Computed values

Compound, Symmetry, System, experimental value, Method, Remark, Result
AsS2, P2_1, "S-site Ge (site 1 of 8), substituted fraction x = 1/16", -, PET-OMat-S+D3(BJ) (machine-learned potential), -, substitutional energy 1.65 eV
CrF5, Pbcm, "F-site Cl (site 3 of 4), substituted fraction x = 1/20", -, r2SCAN+rVV10, -, a 8.519 Å; b lattice parameter 7.024 Å; c-axis lattice parameter 5.518 Å; average distance from the impurity site to its closest neighbour 2.117 Å; lattice volume change on a per-atom basis 6.980 %
Ag2CdP2S6, -, "neutral P antisite on the S site in a sheet, calculated in a cell of 33 atoms", -, vdW-DF2, doubtful, valence band maximum below the vacuum level 6.01 eV
Fe4ZnGa, C2/m, "(1 1 0) surface, d_slab = 14.0 Å", -, HISS, doubtful, near-EF spin polarization -3.88 %
Co2Cu2Ni, C2/m, -, -, HSE06, doubtful: it relaxed to a cell whose proportions differ from the given one's by over 8%, E_form -0.02 eV atom⁻¹
BeCdSe2, Pmn2_1, "(1 0 0) surface, d_slab = 5.8 Å", -, HISS, -, valence band maximum below the vacuum level 6.79 eV
TiVMoCo, P4mm, "(110) surface, 4.3 Å film", -, MACE-MPA-0 (machine-learned potential), -, E_surf 2.12 J m⁻²
La2Pd3ZnSn4, C222, "Ge substituting for Sn (site 1 of 3), 1 in 12", -, PBEsol, -, substitutional energy 0.09 eV
PdTe2, P-3m1, "Ir substituting for Pd, 25% Ir", -, LDA (VWN), -, N(E) within ~0.4 eV of EF 0.443 states/eV per atom
TaW2Mo, Fm-3m, "(1 1 0) surface, d_slab = 9.0 Å", -, PBEsol, doubtful, N(E) within ~0.2 eV of EF 0.688 states/eV per atom
As2Se3, C2/m, "As-site vanadium (3-fold site), substituted fraction x = 1/12", -, r2SCAN+rVV10, -, substitutional energy -1.30 eV
Co6AlGe, P4/mmm, "neutral Co antisite on the Ge site, calculated in a cell of 32 atoms", -, r²SCAN, -, mean outward relaxation of the nearest neighbours around the defect -0.007 Å; maximum displacement of a host atom from its unrelaxed position 0.041 Å
RuIr3, Pm-3m, "Ir-site Cu, substituted fraction x = 1/24", -, HSEsol, -, N(E) within ~0.4 eV of EF 0.658 states/eV per atom
Co2ZnSi, Cmmm, -, -, SevenNet-0 (machine-learned potential), -, volume per atom 11.4 Å³ per atom
La4Ti3O12, R-3, "Ti-site Mn (site 2 of 2), substituted fraction x = 1/6", "undoped La4Ti3O12 (R-3): band gap = 3.9 eV (powder, diffuse reflectance)", HSE06, -, calculated largest energy gap near the Fermi level 3.754 eV; calculated electronic gap between occupied and empty levels 3.754 eV; total spin magnetic moment of the cell 3 Bohr magnetons
Sr2MgIn3Al4, P-4m2, "Al-site Sn (site 1 of 3), substituted fraction x = 1/16", -, r²SCAN, -, a 4.626 Å; c-axis lattice parameter 11.85 Å; mean dopant-site bond length (CN = 4) 2.924 Å; lattice volume change on a per-atom basis 1.275 %
Ga2Al2NP3, Cm, "(010) surface, 9.1 Å film", -, HSE06, -, E_surf 0.71 J m⁻²
Ag3CuIn8, P422, "neutral Ag vacancy (site 3 of 3), calculated in a cell of 24 atoms", -, r2SCAN+SOC, -, N(E) within ~0.4 eV of EF 0.387 states/eV per atom
Zn2AlGa3Se8, R-3m, -, -, evGW0@PBEsol, -, calculated energy band gap 1.29 eV
Ga5NP3As, R3m, -, -, r²SCAN, -, volume per atom 18.9 Å³ per atom
Mg2Y3Ag, P4/mmm, -, -, optB88-vdW, -, N(E) within ~0.4 eV of EF 1.021 states/eV per atom
LaPd6Te2, I4mm, -, -, PBEsol, -, N(E) within ~0.2 eV of EF 0.507 states/eV per atom; modulus of rigidity (Hill average) 24.65 GPa; E_Hill 68.51 GPa; C11 132.6 GPa; C12 88.69 GPa; C13 85.15 GPa
Na5PO4Te, P4/nmm, -, -, HSE06, -, me* 0.37 m0
Mn3GeSn2, P6/mmm, "Mg substituting for Sn, 1 in 12", -, SevenNet-l3i5 (machine-learned potential), -, substitutional energy -0.21 eV